DFT results

Task: estimate the HISS result for La2AsTe (P4/mmm).
Answer: incompressibility 68 GPa

Task: estimate the GGA-PBEsol result for KTl3F4 (Pm).
Answer: incompressibility 20 GPa

Q: What does GGA-PBEsol give for KN3 (R-3m)?
A: The incompressibility is 19 GPa.
Experiment gives KN3 (I4/mcm) a bulk modulus of 18.6 GPa (powder, X-ray equation of state).

Task: estimate the GGA-PBEsol result for PdAuZn (I4mm).
Answer: incompressibility 166 GPa

Q: What does HSE give for Ge3C (P-3m1)?
A: The incompressibility is 100 GPa.

Task: estimate the GFN1-xTB (tight binding) result for Ga2Al2P3Sb (C2).
Answer: incompressibility 70 GPa

Task: estimate the DFT-LDA result for BaSr2Ca3As6 (R32).
Answer: incompressibility 49 GPa

Q: What does PET-OMat-S (machine-learned potential) give for Sc3PdAg2 (P4/mmm)?
A: The incompressibility is 86 GPa.